First-principles data

SOGGA gives orthorhombic PbSnSeTe (Pmm2, No. 25) (+2.4% biaxial strain parallel to (001)) a volume of 30 Å3/atom.

LC-ωPBE gives monoclinic Se (C2/c, No. 15) (under biaxial strain of +1% in the (001) plane, other dimensions fixed) a theoretical band gap of 6.8 eV. In experiments on unstrained Se (grey (trigonal), P3121), the band gap is 1.8 eV.

HSE06+D3 predicts that triclinic C$_{10}$H$_{6}$Se$_{2}$ (P-1, No. 2) (pressurized to 1 GPa) has an average electron effective mass of 1.23 m₀.

PET-OMAD-S (machine-learned potential) gives MnP-type WP (Pnma) (+1.5% uniaxial strain along [010]) a volume of 14 Å3/atom. As measured, unstrained WP (Pnma) has a volume of 14.39 Å³/atom (diffraction).

r2SCAN gives orthorhombic MnPd$_{5}$ (Amm2, No. 38) (uniaxial [100] strain of -0.75%) a density of states N(E) averaged over approximately E$_{F}$ ± 0.4 eV of 1.195 states/eV per atom, an elastic strain energy of 0.283 meV/atom and a uniaxial stress (+ tensile, − compressive) of -1.182 GPa.

PBEsol predicts that hexagonal TiCr$_{2}$AlC$_{2}$ (P6$_{3}$/mmc, No. 194) (+3.38% shear deformation between [11-20] and [0001]) has an average nearest-neighbour interatomic distance of 2.076 angstrom, a minimum first-shell distance around Ti of 2.111 angstrom and a maximum distance from Ti to its first-shell neighbors of 2.142 angstrom.

HSE06 predicts that tetragonal Sr$_{2}$TeSe$_{2}$ (I4/mmm, No. 139) has a D$_{calc}$ of 4.920 g/cm3, an average nearest-neighbour interatomic distance of 2.942 angstrom, an a-axis length of 4.328 angstrom and a mean bond length between the Sr site and its 5 nearest neighbours of 3.132 angstrom.

GW (G₀W₀@HSE06) predicts that orthorhombic CsAuHgO$_{2}$ (Cmme, No. 67) has a theoretical band gap of 2.6 eV.

rSCAN predicts that LiFeBr2I2 (C2) (+0.75% biaxial strain in the (001) plane) has a maximum site-projected spin moment of 3.716 Bohr magnetons.

rev-vdW-DF2 gives monoclinic RuO$_{4}$ (C2/c, No. 15) (-2% biaxial strain parallel to (100)) a theoretical E$_{g}$^dir of 2.353 eV.

PBEsol predicts that Ca2AgCuAs2 (P-6m2) has a volume of 21 Å3/atom.

r2SCAN predicts that orthorhombic Hg$_{2}$Ge$_{2}$SeS (Fmm2, No. 42) (remark: doubtful: it includes the strain energy of another functional's geometry) has a formation energy per atom of -0.1 eV atom⁻¹.